DFT results

At the HSE06 level, chalcopyrite copper aluminum selenide (+3% biaxial strain in the (001) plane, other dimensions held) shows a theoretical direct gap E_g,dir of 1.973 eV. As measured, unstrained CuAlSe2 (I-42d) has a band gap of 2.72 eV (298 K, direct).

At the PBEsol level, O5SnW in Amm2, #38 (+2% biaxial strain in the (010) plane) (remark: doubtful: the gap is so narrow that the bands may be crossed or inverted) shows a theoretical direct gap E_g,dir of 0.404 eV.

According to HSE06, a sheet of ordered W0.5Mo0.5O3 has a theoretical direct gap E_g,dir of 3.545 eV.

At the PBE level, ordered GeS0.25Se0.75 in Pm, #6 shows a theoretical direct gap E_g,dir of 0.991 eV.

At the LDA level, ordered Ga0.625Al0.375Se0.75S0.25 in P3m1, #156 (+1% biaxial strain in the (0001) plane) shows a theoretical direct gap E_g,dir of 0.661 eV.

At the rev-vdW-DF2 level, plumbous oxide in Pmn2_1, #31 shows a theoretical direct gap E_g,dir of 1.810 eV. In experiments on PbO (P4/nmm), the smallest direct gap is 2.84 eV (300 K, optical absorption).

According to PBE0@PBE, SnGeSi4N8 in Pm (-3% biaxial strain in the (001) plane, other dimensions held) has a theoretical direct gap E_g,dir of 4.966 eV.

At the HSE06 level, ordered In0.5Ga0.5As in P3m1, #156 (+1.5% biaxial strain in the (11-20) plane, other dimensions held) shows a theoretical direct gap E_g,dir of 0.176 eV. Experiment gives unstrained In0.5Ga0.5As (alloy, F-43m) a band gap of 0.75 eV.

According to PBE0, ordered CuIn0.5Ga0.5O2 in P-3m1, #164 has a theoretical direct gap E_g,dir of 3.220 eV.

According to PBEsol0, ordered Mg0.25Zn0.75O in P3m1, #156 (+4.5% uniaxial strain along [0001], other dimensions held) has a theoretical direct gap E_g,dir of 3.354 eV. Experimentally, Mg0.25Zn0.75O (alloy, wurtzite, P63mc) has a band gap of 3.8 eV (film, 300 K, optical absorption).

According to HSE06@PBE, ordered Ge2.5Si0.5N4 in R-3m, #166 has a theoretical direct gap E_g,dir of 3.255 eV.

According to WC, yttrium sesquioxide in R-3c, #167 (-0.8% biaxial strain in the (11-20) plane) has a theoretical direct gap E_g,dir of 4.476 eV. When unstrained Y2O3 (cubic bixbyite, Ia-3) is measured, the optical gap is 5.71 eV (powder, diffuse reflectance).

At the PBEsol level, ordered Ta0.25Nb0.75N in Pmm2, #25 shows a theoretical direct gap E_g,dir of 0.619 eV.

At the HSE06+D3(BJ)-ATM level, LiBiO2 in R-3m shows a theoretical direct gap E_g,dir of 2.424 eV.

According to HSE06@PBE, ordered Sn0.0625Ge0.3125Si0.625 in P1, #1 has a theoretical direct gap E_g,dir of 1.052 eV.

At the HSE06@PBE level, ordered ZnS0.75Se0.25 in P3m1, #156 shows a theoretical direct gap E_g,dir of 2.734 eV.